Simulation summary

* Heusler Pd2ZrSn: BLYP cell volume per atom 19 A^3/atom
* NbRh3 (Pm-3m): PET-MAD (a learned potential that was trained on r2SCAN), at its own relaxed structure and not DFT's cell volume per atom 14 A^3/atom [observed: volume 14.34 Å³/atom (diffraction)]
* D022 NbAl3: r2SCAN+D3 cell volume per atom 16 A^3/atom
* Zn2SiO4 (R-3): r2SCAN0 cell volume per atom 12 A^3/atom [observed: volume 12.42 Å³/atom (diffraction)]
* Cs2CO3 (P21/c): r2SCANh cell volume per atom 21 A^3/atom [observed: volume 21.21 Å³/atom (diffraction)]
* wolframite InTaO4 (P2/c): LDA cell volume per atom 12 A^3/atom [observed: volume 11.98 Å³/atom (diffraction)]
* hcp Zn: MS2 cell volume per atom 14 A^3/atom [observed: volume 15.21 Å³/atom (diffraction)]
* Ba2TbNbO6 (I4/m): HSE06 cell volume per atom 15 A^3/atom [observed: volume 15.19 Å³/atom (diffraction)]
* thulium zinc sulfide (Tm2ZnS4) (Pnma): r2SCANh cell volume per atom 23 A^3/atom [observed: volume 23.21 Å³/atom (diffraction)]
* zincblende CuI: r2SCAN cell volume per atom 27 A^3/atom [observed: volume 27.74 Å³/atom (diffraction)]
* PbCl2-type ThS2: RPBE cell volume per atom 23 A^3/atom [observed: volume 22.25 Å³/atom (diffraction)]
* trirutile CoSb2O6: rVV10 cell volume per atom 12 A^3/atom [observed: volume 11.14 Å³/atom (diffraction)]
* CrB-type NiB: HSE06 cell volume per atom 8 A^3/atom [observed: volume 8.02 Å³/atom (diffraction)]
* intermetallic GdIn3 (Pm-3m): r2SCAN cell volume per atom 25 A^3/atom
* delafossite PdCrO2: vdW-DF2 cell volume per atom 12 A^3/atom
* Heusler Rh2MnGe (Fm-3m): HSE06+D3 cell volume per atom 13 A^3/atom
* chromium silicide (Cr5Si3) (I4/mcm): PBEsol cell volume per atom 11 A^3/atom [observed: volume 12.18 Å³/atom (diffraction)]
* gallium tin sulfide (Ga4SnS7) (Pc): r2SCAN+rVV10 cell volume per atom 23 A^3/atom [observed: volume 22.91 Å³/atom (293 K, diffraction)]
* lithium tungsten oxide (Li2WO4) (R-3): optB86b-vdW cell volume per atom 14 A^3/atom [observed: volume 13.61 Å³/atom (diffraction)]
* K2SiO3 (P21/c): r2SCAN cell volume per atom 17 A^3/atom [observed: volume 16.80 Å³/atom (diffraction)]
* Li2MoO3(TeO3) (P21/c): PBE0 cell volume per atom 12 A^3/atom [observed: volume 12.17 Å³/atom (293 K, diffraction)]
* cubic Laves phase HfMo2: PBE cell volume per atom 18 A^3/atom [observed: volume 17.97 Å³/atom (diffraction)]
* cobalt boride (Co2B) (I4/mcm): vdW-DF3-opt2 cell volume per atom 9 A^3/atom [observed: volume 8.85 Å³/atom (diffraction)]
* AlB2-type CrB2: optB86b-vdW cell volume per atom 8 A^3/atom [observed: volume 7.82 Å³/atom (diffraction)]